{"compound": "MgAg2ZrSe4", "space_group": "I-4", "method": "DFT-PBEsol", "hole mass (harmonic mean over directions) [m_e]": 1.026, "shear modulus (Hill average) [GPa]": 8.60, "Young's modulus (Hill average) [GPa]": 24.47, "elastic constant C11 [GPa]": 60.87, "elastic constant C12 [GPa]": 47.23}
{"compound": "ScTa3O9", "space_group": "Pnma", "method": "DFT (r2SCAN)", "remark": "without LO-TO splitting", "top optical phonon [cm-1]": 921}
{"compound": "Fe3Sn", "space_group": "P63/mmc", "system": "120° magnetically ordered state", "method": "SOGGA", "density of states within about 0.2 eV of the Fermi level [states/eV per atom]": 1.603, "largest spin moment on one atom [μB]": 1.834, "energy relative to the parallel start [meV per Fe atom]": 245.2, "experiment": "Fe3Sn (P63/mmc): ordered moment 2.27 μB (single crystal, for Fe, 2 K, SQUID saturation magnetisation per Fe)"}
{"compound": "P2S3", "space_group": "Pnma", "method": "PBEsol+D3", "remark": "doubtful: it includes the strain energy of another functional's geometry", "energy of formation [eV/atom]": -0.28, "experiment": "P2S3 (phase not stated): formation enthalpy -0.167 eV/atom (relative to white phosphorus)"}
{"compound": "ZrTiCo2", "space_group": "Fm-3m", "method": "OFR2", "density of states within about 0.4 eV of the Fermi level [states/eV per atom]": 0.751, "spin polarisation near the Fermi level [%]": 52.18, "largest spin moment on one atom [μB]": 1.190}
{"compound": "D019 Fe3Ga", "space_group": "P63/mmc", "method": "DFT-PBEsol", "density of states within about 0.2 eV of the Fermi level [states/eV per atom]": 0.759, "spin polarisation near the Fermi level [%]": 8.75, "largest spin moment on one atom [μB]": 2.145, "magnetocrystalline anisotropy (positive for an easy axis) [meV/atom]": -0.157, "magnetocrystalline anisotropy per volume (positive for an easy axis) [MJ/m³]": -2.174, "orbital moment of the most magnetic element [μB]": 0.051, "experiment": "Fe3Ga (Fm-3m): ordered moment 1.5 μB (for Fe, 298 K, site A)"}
{"compound": "CaMgMo2N6", "space_group": "P1", "system": "-1% biaxial strain parallel to (010)", "method": "DFT-PBEsol", "remark": "doubtful: it relaxed to a cell whose proportions differ from the given one's by over 8%", "mean electron mass [m_e]": 0.72}
{"compound": "AgAlSiTe2Se2", "space_group": "C2", "system": "33% unlike-species pairs, C2 ordering", "method": "DFT-PBEsol", "energy of formation [eV/atom]": -0.31}
{"compound": "CoRhAl5", "space_group": "R3m", "method": "DFT-PBEsol", "volume [Å³/atom]": 14.3}
{"compound": "MgCu2SnS4", "space_group": "P-42m", "method": "PET-OMAD-S (machine-learned potential)", "volume [Å³/atom]": 20.2}
{"compound": "MoMnRuZn", "space_group": "F-43m", "system": "constrained to the MoMnFeZn lattice", "method": "PBEsol+DMFT", "largest lasting moment of a d shell in the paramagnet [μB]": 1.036, "largest instantaneous moment of a d shell [μB]": 2.200, "mass enhancement of the quasiparticles": 1.789}
{"compound": "URh2Ge2", "space_group": "I4/mmm", "method": "DFT-PBEsol", "density of states within about 0.4 eV of the Fermi level [states/eV per atom]": 1.580, "largest spin moment on one atom [μB]": 1.993}